At the PBE level, Eu4Cl5F3 (P-43m) shows a largest local spin magnetic moment μ_spin of 6.826 μ_B.
At the r2SCAN level, CrGaO3 (R3c) shows a largest local spin magnetic moment μ_spin of 2.900 μ_B.
At the PBEsol+U level, CoV2O6 (C2/m) shows a largest local spin magnetic moment μ_spin of 2.628 μ_B. Experimentally, CoV2O6 (C2/m) has an ordered moment of 4.77 μB (for Co, including a large orbital part, at 4 K, by neutron diffraction, on a powder).
According to HSEsol, Mg2ZnCuO4 (Pm) has a largest local spin magnetic moment μ_spin of 0.652 μ_B.
According to HSE06, Sr2CoMnO5 (P4/mmm) has a largest local spin magnetic moment μ_spin of 3.459 μ_B.
According to r2SCAN+rVV10, MnC2O6 (P21/c) has a largest local spin magnetic moment μ_spin of 3.033 μ_B.
According to PBEsol, NiSnBr6 (R3) has a largest local spin magnetic moment μ_spin of 1.333 μ_B.
According to PBE, the GdAgS2 (11-20) surface (R3m) (6.6-Å-thick slab) has a largest local spin magnetic moment μ_spin of 6.786 μ_B.
According to r2SCAN, a neutral Va_O center (site 2 of 3) in Ruddlesden–Popper Ba3Zr2O7 (cell size N_atoms = 24) has a largest local spin magnetic moment μ_spin of 0.000 μ_B.
At the r2SCAN level, a neutral Va_N center (next to 3 Ga and 1 In) in InGa2Al2N5 (Cm) (cell size N_atoms = 30) shows a largest local spin magnetic moment μ_spin of 0.101 μ_B.
At the PBE level, the CrTaO4 (110) surface (I41md) (9.3-Å-thick slab) shows a largest local spin magnetic moment μ_spin of 3.005 μ_B.
At the PBE level, the (100) surface of SrCoNiAs2 (I-4m2) (8.1 Å film) (remark: doubtful) shows a largest local spin magnetic moment μ_spin of 0.533 μ_B.
At the PBE+U level, HfV3O8 (Pmmm) shows a largest local spin magnetic moment μ_spin of 1.064 μ_B.
According to PBEsol, a neutral Va_Ge center (site 1 of 2) in alpha-Ge3N4 (cell size N_atoms = 28) (remark: doubtful: differences from other cells or methods may come from unequal k-meshes, smearings or other settings) has a largest local spin magnetic moment μ_spin of 0.377 μ_B.
At the PBE level, Na5MnO4 (Pmn21) shows a largest local spin magnetic moment μ_spin of 2.954 μ_B.
At the PBE level, EuS (Fm-3m) shows a largest local spin magnetic moment μ_spin of 7.051 μ_B.
According to HSE06, Ti2NbVO8 (P1) has a largest local spin magnetic moment μ_spin of 1.446 μ_B.
At the WC level, SbFeO3 (R3c) shows a largest local spin magnetic moment μ_spin of 3.572 μ_B.
At the LDA level, a sheet of CrOCl shows a largest local spin magnetic moment μ_spin of 3.043 μ_B.
At the PBEsol level, CsMnCl3 (R3m) shows a largest local spin magnetic moment μ_spin of 4.364 μ_B.
According to PBEsol, a neutral Va_Sb center in Al4PAs2Sb (Pmm2) (cell size N_atoms = 32) (remark: doubtful: the result may have an error that comes from the set-up or the analysis) has a largest local spin magnetic moment μ_spin of 0.050 μ_B.
According to r2SCAN+rVV10, rutile-type MnF2 has a largest local spin magnetic moment μ_spin of 4.601 μ_B. In the lab, it shows an ordered moment of 5.04 μB (rutile, single crystal, for Mn, high-energy nonresonant magnetic x-ray diffraction).
According to HSE03, a (100) film of Li2VAlO4 (about 10 Å thick (on the ordered crystal's own axes), with Co for the outermost V) has a largest local spin magnetic moment μ_spin of 2.461 μ_B.
According to mBJ, HfVS4 (Pc) has a largest local spin magnetic moment μ_spin of 1.051 μ_B.